| crystal | space group | system | functional | remark | result | experiment |
|---|---|---|---|---|---|---|
| ordered Ba0.5Sr0.5HfO3 | Fm-3m | - | GGA-PBE | - | computed bandgap 3.7 eV | - |
| AgCrSe2 | R3m | - | PET-OMat-S (machine-learned potential) | without LO-TO splitting | highest phonon wavenumber at q = 0 (without LO–TO splitting) 258 cm⁻¹ | highest zone-centre phonon = 263.7 cm⁻¹ (single crystal, in the basal plane, 14 K, infrared reflectivity) |
| Zn2SnO4 | Pbam | +1% biaxial strain in (001), no Poisson relaxation | GGA-PBEsol | doubtful | reciprocal of the direction-averaged inverse hole effective mass 4.275 mₑ | - |
| Ge3C | P3m1 | +1.6% biaxial strain in the (0001) plane | GFN1-xTB (tight binding) | - | volume per atom 19 A^3/atom | - |
| TlYGe2N4 | I-4 | - | vdW-DF2 | - | computed minimum direct band gap 0.999 eV | - |
| ordered GaSe0.5S0.5 | P63mc | - | PBE+D3(BJ) | doubtful | density ρ 4.523 g cm⁻³ | - |
| Zr2Nb3C2N3 | Cm | under uniaxial strain of +4.5% in the [100] direction | GGA-PBEsol | - | D(EF) 0.387 states/eV per atom; strain-induced change in total energy 25.27 meV atom⁻¹; uniaxial stress (tension positive) 15.62 GPa | - |
| K2PtCl6-type Rb2WCl6 | - | (111) in-plane biaxial strain of -3% | SevenNet-l3i5 (machine-learned potential) | - | volume per atom 29 A^3/atom | unstrained Rb2WCl6 (Fm-3m): volume = 27.42 Å³/atom (293 K, diffraction) |
| WS2 | P63/mmc | (0001) in-plane biaxial strain of +2.4% | MACE-MPA-0+D3(BJ) (machine-learned potential) | - | volume per atom 19 A^3/atom | unstrained WS2 (P63/mmc): volume = 17.68 Å³/atom (diffraction) |
| HgZnS2 | P3m1 | - | GGA-PBEsol | without LO-TO splitting | highest phonon wavenumber at q = 0 (without LO–TO splitting) 326 cm⁻¹ | - |
| ordered AlP0.5As0.5 | R3m | - | LDA | - | reciprocal of the direction-averaged inverse hole effective mass 0.264 mₑ | - |
| ordered ZnS0.2Se0.6Te0.2 | Imm2 | - | LDA | doubtful | reciprocal of the direction-averaged inverse hole effective mass 0.253 mₑ | - |
| MoZrN2 | Pnnm | - | r²SCAN | - | density of states within about 0.2 eV of the Fermi energy 0.446 states/eV per atom | - |
| Bi2Te3 | - | 2D sheet | GGA-PBEsol | - | unit-cell parameter a 4.347 Å; mean NN distance 3.080 Å; out-of-plane distance between the outermost atoms 7.505 Å | - |
| Zr2CN | P4/mmm | - | r²SCAN | - | D(EF) 0.234 states/eV per atom; ⟨vF⟩ 8.579 10⁵ m/s | - |
| Heusler MnRh2Sn | - | - | WC | - | density of states within about 0.2 eV of the Fermi energy 0.481 states/eV per atom; ⟨vF⟩ 4.221 10⁵ m/s; spin polarisation near the Fermi level 11.04 %; largest local magnetic moment (spin contribution) 3.735 μB | - |
| NaFeO2 | P41212 | - | GGA-PBEsol | - | computed minimum direct band gap 1.402 eV | - |
| spiroffite-type Co2Te3O8 | - | - | PBE+U | - | computed band gap on the k-point mesh, which may exceed the true gap (0 if below 0.1 eV) 2.92 eV | - |
| α-Cr | - | - | GGA-PBEsol | doubtful | density of states within about 0.2 eV of the Fermi energy 0.688 states/eV per atom; ⟨vF⟩ 5.481 10⁵ m/s; G_Hill 127.7 GPa; polycrystalline Young's modulus (Hill) 333.8 GPa; elastic stiffness coefficient c11 550.2 GPa; elastic stiffness coefficient c12 157.9 GPa | shear modulus = 115.4 GPa, Young's modulus = 279 GPa (293 K), C11 = 339.8 GPa (bcc, 298 K), C12 = 67.8 GPa (bcc, single crystal, 298 K) |
| CoWP | Pnma | P = 3 GPa | PBE+SOC | - | computed bandgap 0.0 eV | - |
| ZrSi2N4 | R3m | - | GGA-PBEsol | - | volume per atom 10 A^3/atom | - |
| LiIn | Pm-3m | - | GGA-PBE | - | volume per atom 20 A^3/atom | LiIn (Fd-3m): volume = 19.53 Å³/atom (diffraction) |
| MgAgCu | Imma | under uniaxial strain of +1% in the [010] direction | PET-OMAD-S (machine-learned potential) | - | volume per atom 16 A^3/atom | - |
| GeSc2Se2Te2 | I-4m2 | (001) in-plane biaxial strain of -0.8% | GGA-PBE | - | volume per atom 26 A^3/atom | - |